Simulation summary

crystal; symmetry; case; functional; remark; result; experiment
Ac2RuIn; Pmmn; -; r2SCAN+rVV10; -; "volumetric mass density 9.09 g/cm³; E_coh 4.57 eV/atom; DOS(EF) 0.82 per eV per atom"; -
cubic La2ScMg; Fm-3m, #225; -; PBE; -; E_form 0.00 eV/atom; -
YPd3B; Pm-3m; -; r2SCAN+rVV10; -; "volumetric mass density 8.90 g/cm³; energy relative to the most stable decomposition products 156 meV/atom; E_coh 5.42 eV/atom; DOS(EF) 0.47 per eV per atom"; -
monoclinic CsTlF2(10-2) slab; P21/c, #14; -; r2SCAN+rVV10; -; specific surface energy 0.21 J/m^2; -
ZrO2; P42/nmc; -; r2SCAN; -; "volumetric mass density 6.04 g/cm³; energy relative to the most stable decomposition products 27 meV/atom; E_coh 7.51 eV/atom"; "density = 6.1 g/cm³ (tetragonal, theoretical density); ZrO2 (P21/c): cohesive energy = 7.59 eV per atom (atomization enthalpy at 298 K, from measured heats, thermochemical cycle)"
tetragonal LiPr2Ni2(100) slab; P4/mbm, #127; without spin polarization; r2SCAN; -; workfunction 2.81 eV; -
350 °C-annealed GaSb with an AlSb content of 40% and zinc doping of 10^18.9 cm⁻³ (growth conditions: 440 °C, anion share 0.5, 10^−3 bar hydrogen); -; -; HSE (33% exact exchange) defect energies in mass action; in holes, at the solubility limit; base-10 logarithm of the doping limit per cm³ 19.97; -
BaScPt2; P21/m; -; r2SCAN; -; E_form -1.03 eV/atom; -
ZrNiP; P63/mmc; -; r2SCAN; -; magnetic moment 0.00 μB per atom; -
Be-doped (10^19.55 cm⁻³) SiGe with x_Ge = 10% and a growth temperature of 850 °C; -; -; VASP (PBEsol); in holes, at the solubility limit; base-10 logarithm of the doping limit per cm³ 16.76; -
cubic Pr3Pd6Ga2; Im-3m, #229; -; r2SCAN; -; V/N 20.0 Å^3/atom; -
alpha-quartz germanium dioxide; P3121, #152; -; r2SCAN+rVV10; -; V/N 13.2 Å^3/atom; volume = 13.53 Å³/atom (diffraction)